First-principles data

Crystal & Symmetry & System & Method & Remark & Result & lab value \\
\hline
Ba2LaO6Ru & P-1 & 4 GPa & r2SCAN+D3(BJ)-ATM & not the ground state & V/N 15 Å^3/atom & Ba2LaO6Ru (P-1) at ambient pressure: volume 15.59 Å³/atom (diffraction) \\
CaCu2 & Imma & - & DFT (r2SCAN) & - & incompressibility 65 GPa & - \\
GeSi2 & I-4m2 & - & DFT (r2SCAN) & - & minimum optical phonon frequency ω_min at the Γ point (imaginary modes negative) 108.1 1/cm; mean κ_lat (T = 300 K) 77.99 W/m·K; lattice thermal conductivity κ⊥ (normal to c) at 300 K 84.83 W/m·K; mean κ_lat of the monoisotopic crystal at T = 300 K 89.53 W/m·K & - \\
Ag3CuRh & Cm & - & optB88-vdW & - & density of electronic states g(E) within roughly 0.4 eV on either side of the Fermi level 0.647 states/eV per atom; mixing enthalpy with respect to I4/m RhCu4 and I4/m RhAg4 56.10 meV atom⁻¹ & - \\
TaTiN2 & Cmc21 & on the lattice of TaWN2 & DFT (r2SCAN) & - & room-temperature resistivity 44 μΩ-cm & - \\
C3PbSi3Sn & Pm & +2% (001) biaxial strain, out-of-plane dimension fixed & DFT (r2SCAN) & without LO-TO splitting & ω_max(Γ) 847 1/cm & - \\
ordered BaTe0.25S0.75 & Pm-3m & - & PET-OMAD-S+D3(BJ) (machine-learned potential) & - & mean κ_lat (T = 300 K) 3.104 W/m·K; mean κ_lat of the monoisotopic crystal at T = 300 K 3.122 W/m·K & - \\
CuMg4Rh & P4/mmm & - & WC & - & density of electronic states g(E) within roughly 0.2 eV on either side of the Fermi level 0.289 states/eV per atom & - \\